Simulation summary

francium selenide Fr$_2$Se$_3$ (space group No. 9) | optPBE-vdW | calculated largest energy gap near the Fermi level 0.803 eV | calculated E$_{gap}$ (HOMO-LUMO) 0.803 eV
vanadium nickel germanide VNiGe (space group No. 62), (010)-oriented surface, 5.4 Å thick | PET-OMat-S (machine-learned potential) | surface formation energy 2.1 J m⁻²
BaLi$_2$SiTe$_4$ (space group No. 121), $\mathrm{Sb_{Te}}$, sublattice concentration 1/16 | HSE (remark: doubtful) | calculated largest energy gap near the Fermi level 0.766 eV
Br$_6$GePb$_2$ (space group No. 162), isolated sheet, number of layers: 2 | SG4 | ionization potential 6.4 eV
intermetallic Ti$_5$MoZn$_4$ (space group No. 123) | HSE (remark: doubtful: it includes the strain energy of another functional's geometry) | formation energy -0.2 eV per atom
LiBaAlF6 (space group P312), (11-20) surface, 5.1 Å film | HSE | calculated lowest direct band-gap energy E$_{dir}$ 8.158 eV
ilmenite nickel titanate (space group No. 148) | r²SCAN (remark: not the ground state) | maximum spin magnetic moment on a single atom 1.656 μ_B; vs measured: ordered moment 2.2 μB (trigonal, for Ni, 4.2 K)
thortveitite-type indium germanate (space group No. 12), $\mathrm{Co_{Ge}}$, sublattice concentration 1/8 | rVV10 | calculated largest energy gap near the Fermi level 0.616 eV | calculated E$_{gap}$ (HOMO-LUMO) 0.616 eV; vs measured: undoped In2Ge2O7 (C2/m): band gap 4.43 eV
intermetallic Ti$_2$IrRh$_9$ (space group No. 123), neutral $\mathrm{V_{Rh}}$ (site 2 of 4), 48-atom supercell | r²SCAN | DOS within ~0.4 eV of E$_F$ 0.911 states/eV per atom
intermetallic HfZrCu$_3$ (space group No. 63) | r2SCAN+SOC | DOS within ~0.2 eV of E$_F$ 0.696 states/eV per atom
ordered Ba$_{0.5}$Ca$_{1.5}$SrFeO$_6$ (space group No. 81) | vdW-DF (remark: doubtful) | net magnetic moment μ 0.4 Bohr magnetons per atom
intermetallic MgMnAu$_2$ (space group No. 123), (110)-oriented surface, 9.1 Å thick | BLYP (remark: doubtful: it includes the strain energy of another functional's geometry) | surface formation energy 0.8 J m⁻²
iron monoboride (FeB) (space group No. 63) | r²SCAN | DOS within ~0.2 eV of E$_F$ 0.530 states/eV per atom | avg. Fermi velocity v$_F$ 3.733 10⁵ m/s | spin polarisation of the electronic states near the Fermi level -46.44 % | maximum spin magnetic moment on a single atom 1.850 μ_B; vs measured: FeB (Pnma): ordered moment 1.1 μB (for Fe, 4 K, magnetisation)
intermetallic Co$_2$PtNi$_3$ (space group No. 38), (010)-oriented surface, 6.4 Å thick | r²SCAN | net magnetic moment μ 1.1 Bohr magnetons per atom
intermetallic Mn$_8$Co (space group No. 139), (101)-oriented surface, 12.5 Å thick | GGA-PBEsol (remark: doubtful) | E$_{vac}$ − E$_F$ 4.2 eV
As$_3$B$_5$PSb (space group No. 160), (11-20)-oriented surface, 3.4 Å thick | HSE | calculated lowest direct band-gap energy E$_{dir}$ 2.151 eV
CaYPt2, (110) film, about 10 Å thick (on the ordered crystal's own axes), with Sc for the outermost Ca | HISS | E$_{vac}$ − E$_F$ 3.5 eV
MgLa2Al7 (space group P-4m2), Ga substituting for Al (site 1 of 5), 1 in 28 | r2SCAN+SOC | substitutional energy -0.2 eV
orthorhombic perovskite GaO$_3$Y, (001)-oriented surface, 10.5 Å thick | HSE | ionization potential 7.1 eV
tin telluride Sn$_6$Te$_5$ (space group No. 12) | PET-OMAD-S (machine-learned potential) | cell volume per atom 30 A^3/atom
parkerite-type Bi$_2$Ni$_3$Se$_2$, neutral $\mathrm{Se_{Bi}}$ (site 1 of 2), 28 atoms per supercell, pure elements as reference | GGA-PBEsol | formation energy E$_f$ 0.2 eV
LaAg8Te6 (space group R-3), Au substituting for Ag (7-fold site), 1 in 16 | r²SCAN | unit-cell edge length a 7.806 Å | lattice constant c 23.21 Å | mean dopant-site bond length (CN = 7) 2.898 Å | ΔV$_{atom}$/V$_{atom}$ -0.535 %
intermetallic ScTiNi (space group No. 189) | r²SCAN | unit-cell edge length a 6.308 Å | lattice constant c 4.376 Å
Ba2CaRuO6 (space group Fm-3m), (110) surface, 11.7 Å film | GGA-PBEsol (remark: not the ground state) | DOS within ~0.2 eV of E$_F$ 0.350 states/eV per atom | spin polarisation of the electronic states near the Fermi level 86.62 % | maximum spin magnetic moment on a single atom 1.310 μ_B
scandium ruthenium germanide Sc$_4$Ru$_7$Ge$_6$ (space group No. 229), $\mathrm{Ir_{Ru}}$ (6-fold site), sublattice concentration 1/14 | DFT-LDA | DOS within ~0.4 eV of E$_F$ 0.702 states/eV per atom
cesium bismuth fluoride Cs$_2$BiF$_6$ (space group No. 225), (110)-oriented surface, 9.9 Å thick | HSE | E$_{vac}$ − E$_F$ 5.8 eV
Pd2Al (space group Pnma) | r²SCAN | DOS within ~0.4 eV of E$_F$ 0.341 states/eV per atom
intermetallic Hf$_3$Ir$_2$Au$_3$ (space group No. 189), $\mathrm{Pd_{Au}}$, sublattice concentration 1/9 | GGA-PBEsol (remark: doubtful) | DOS within ~0.4 eV of E$_F$ 0.504 states/eV per atom
intermetallic Ag$_2$Cu$_7$ (space group No. 139), (110)-oriented surface, 7.7 Å thick | GGA-PBEsol | DOS within ~0.2 eV of E$_F$ 0.311 states/eV per atom
ordered Hf$_{0.5}$Zr$_{0.5}$As$_{0.5}$P$_{0.5}$ (space group No. 164), $\mathrm{Ti_{Hf}}$, sublattice concentration 1/8 | r²SCAN | substitutional energy 0.3 eV
manganese germanide Mn$_3$Ge (space group No. 139) | optPBE-vdW | DOS within ~0.4 eV of E$_F$ 0.723 states/eV per atom | spin polarisation of the electronic states near the Fermi level -37.58 % | maximum spin magnetic moment on a single atom 2.593 μ_B; vs measured: ordered moment 1.9 μB (D0_22, for Mn, 298 K, composition Mn3.4Ge, site II)
alpha-Cr$_2$Ti, $\mathrm{Sb_{Ti}}$, sublattice concentration 1/8 | mBEEF | substitutional energy 0.1 eV